Computed values

1. Ba2ScIn3O8 in P21/c: hybrid DFT (HSE06) theoretical band gap 4.11 eV
2. Tb5Ni2Pb in I4/mcm: DFT (r2SCAN) (remark: 4f levels left out) theoretical band gap 0.00 eV
3. PtSeS in P3m1, #156: r2SCAN+D4 theoretical band gap 0.38 eV
4. K2NaP in P6_3/mmc, #194: hybrid DFT (HSE06) theoretical band gap 1.04 eV
5. PdP2 (palladium diphosphide) in C2/c, #15: HSE06+D3 theoretical band gap 0.88 eV [measured: band gap 0.65 eV]
6. cristobalite-type boron arsenate: hybrid DFT (HSE06) theoretical band gap 6.83 eV
7. Ca6MoH12 in R-3, #148: r2SCAN+rVV10 theoretical band gap 0.00 eV
8. delafossite YCuO2 in R-3m: DD-r2SCANH with spin-orbit coupling theoretical band gap 4.53 eV [measured: YCuO2 (phase not stated): optical gap 3.5 eV]
9. CsPd2Pb in P4/nmm, #129: r2SCAN+rVV10 theoretical band gap 0.00 eV
10. BaBeSiO4 in P6_3, #173: GW (G0W0 from r2SCAN) theoretical band gap 7.56 eV
11. half-Heusler TaIrGe: r2SCAN+rVV10 theoretical band gap 1.17 eV [measured: band gap 1.64 eV (cubic half-Heusler (LiAlSi-type), ceramic, 300 K, UV-vis diffuse reflectance)]
12. B-type yttrium sesquioxide: hybrid DFT (HSE06) theoretical band gap 5.61 eV [measured: Y2O3 (Ia-3): band gap 5.7 eV]
13. YOF (yttrium oxide fluoride) in R-3m, #166: hybrid DFT (HSE06) theoretical band gap 6.52 eV [measured: band gap 7.2 eV (powder)]
14. Ca3Mg2Sb2Te2 in C2/c, #15: hybrid DFT (HSE06) theoretical band gap 1.72 eV
15. α-quartz silicon(IV) oxide in P3_221, #154: evGW0 theoretical band gap 10.15 eV [measured: optical gap 8.5 eV (the onset of absorption, not the exciton's peak, at 80 K, by optical absorption, on a single crystal)]
16. niccolite (nickel monoarsenide): DFT (r2SCAN) theoretical band gap 0.00 eV [measured: band gap 0 eV (niccolite, metallic, no gap)]
17. CsBr2F in P-6m2, #187: DD-r2SCANH with spin-orbit coupling theoretical band gap 4.97 eV
18. Ti2InN MAX phase: hybrid DFT (HSE06) theoretical band gap 0.00 eV [measured: band gap 0 eV (Cr2AlC type, a metal, no gap)]
19. YNi4In in F-43m, #216: DFT (r2SCAN) theoretical band gap 0.00 eV
20. RhVO4 in I41md: DFT (r2SCAN) theoretical band gap 0.37 eV
21. RbGeCl3 (rubidium germanium trichloride) in P2_1/m, #11: DD-RSH-CAM with spin-orbit coupling theoretical band gap 6.11 eV [measured: optical gap 3.9 eV (powder, UV-visible absorption edge)]
22. MgSiI4 in P2/c, #13: hybrid DFT (HSE06) theoretical band gap 2.84 eV
23. RaBaMgH6 in P3m1, #156: hybrid DFT (HSE06) theoretical band gap 3.84 eV
24. HfMoTc2 in Fm-3m, #225: r2SCAN+rVV10 theoretical band gap 0.00 eV